DFT results

Ta2Se [P4/nmm] was studied in RPBE, where its calculated bandgap energy equals 0.00 eV. Measurements on it find a band gap of 0 eV (a metal, no gap).

Within DFT-r2SCAN, the (100) surface of Y4SeSTe4 [Imm2] (8.9 Å film) is found to have an electron affinity of 3.47 eV.

The (11-20) surface of In2AlSbAs2 [P3m1] (4.4 Å film) was studied in PBE+D3(BJ) (remark: doubtful: it includes the strain energy of another functional's geometry), where its surface energy γ equals 0.51 J m⁻².

Within PBE+D3(BJ), trigonal Ga8Se7S [P3m1, no. 156] is found to have a cell parameter a of 3.758 angstrom and a length of lattice vector c of 31.70 angstrom.

A sheet of monoclinic HfSnSe4 [C2/m, no. 12] (1-layer slab) was studied in DFT-r2SCAN, where its calculated direct gap E_g,dir equals 1.390 eV.

Within DFT (LDA), the (11-20) surface of GaAlNAs [R3m] (5.3 Å film) (remark: doubtful: it includes the strain energy of another functional's geometry) is found to have a surface energy γ of 0.74 J m⁻².

tetragonal Ba2ZrTiO6 [P4/mmm, no. 123] was studied in DFT-PBE, where its calculated bandgap energy equals 2.33 eV. In the lab, Ba2ZrTiO6 (alloy, Pm-3m) shows a band gap of 3.3 eV (diffuse reflectance).

Within PBE+D3(BJ), a neutral Mo vacancy (V_Mo) (site 1 of 2) in hexagonal WMo3S6Se2 [P-6m2, no. 187] (relative to the pure elements, supercell of 36 atoms) is found to have a formation energy of 6.80 eV.

SrCo2As2 [I4/mmm] was studied in optB88-vdW, where its DOS within ~0.2 eV of E_F equals 1.022 states/eV per atom.

Within PBEsol+D3, a sheet of MgIn2Se4 [R-3m] (2 layers) is found to have an electron band mass of 0.11 mₑ.

Within DFT (LDA), Ga substituting for Al in B2 NiAl [Pm-3m] (25% Ga) is found to have a DOS within ~0.4 eV of E_F of 0.432 states/eV per atom.

orthorhombic iron monotelluride [Cmme, no. 67] (-2.4% biaxial strain in the (001) plane) was studied in DFT-HSE06, where its maximum spin magnetic moment on a single atom equals 3.009 μ_B. When unstrained FeTe (P4/nmm) is measured, the ordered moment is 2 μB (for Fe, approximate, slightly off-stoichiometric).